- ordered Hf$_{0.8}$Zr$_{0.2}$S$_{1.2}$Se$_{0.8}$ (space group P3m1), at 0.5 GPa: HSE06+D3 calculated minimum direct band gap 2.037 eV
- Y$_3$Ni$_3$Sn (space group Cmcm): r2SCAN enthalpy of formation -0.52 eV per atom
- NaBaHgBi (space group F$\bar{4}$3m), (111)-plane biaxial strain: +1%: SCAN0 calculated minimum direct band gap 1.728 eV
- monoclinic tungstic oxide (space group P2$_1$/c), sheared by +3% between the [010] and [001] axes: evGW@r2SCAN calculated VBM–CBM gap 3.00 eV; vs measured: unstrained WO3 (P21/c): band gap 2.7 eV (indirect)
- Mg$_2$Sc$_2$O$_5$ (space group P6$_3$/mmc), uniaxially strained by -4.5% along [1$\bar{1}$00]: r2SCANh calculated minimum direct band gap 4.777 eV
- TaMo2CN2 (space group P3m1): r2SCAN calculated density 10.90 g/cm^3, avg. NN distance r$_{NN}$ 2.184 Å, lattice parameter along the a axis 2.919 Å, c lattice constant 8.523 Å, mean bond length between the Mo site and its 6 nearest neighbours 2.182 Å
- Cd2Hg3S2Se3 (space group Cm), -3.6% biaxial strain in the (100) plane: N12 elastic strain energy 17.30 meV per atom, half-trace of the in-plane stress tensor (compression negative) -2.660 GPa
- ThSi2-type yttrium disilicide, (001)-plane biaxial strain: +2.4%: PBEsol V/N 19.0 Å³ per atom; vs measured: unstrained YSi2 (P6/mmm): volume 17.71 Å³/atom (diffraction)
- Zr2Cu3Ga (space group Fmmm): r2SCAN V/N 15.8 Å³ per atom
- Cd3STe2 (space group Imm2): LDA calculated minimum direct band gap 0.452 eV
- CdCoF$_5$ (space group Immm), FM: SCAN net magnetization 0.57 Bohr magnetons per atom
- CrMnNi6 (space group P4/mmm): GAM average DOS within approximately ±0.2 eV of the Fermi level 1.268 states/eV per atom, near-E$_F$ spin polarization 12.36 %, largest on-site spin moment 3.598 Bohr magnetons
- MnFe$_3$PdPt$_5$ (space group Pmm2): r2SCAN (remark: not the ground state) wavenumber of the lowest-lying optical phonon at the Brillouin zone centre (negative if imaginary) 41.91 cm^-1
- ZrTi2MoN4 (space group R3m), -0.5% biaxial strain in the (0001) plane: PBEsol elastic strain energy 0.773 meV per atom, half-trace of the in-plane stress tensor (compression negative) -2.200 GPa
- GaAl5N5Sb (space group P3m1): r2SCAN+rVV10 V/N 13.1 Å³ per atom
- SnZnSSe (space group R3m): PBEsol enthalpy of formation -0.40 eV per atom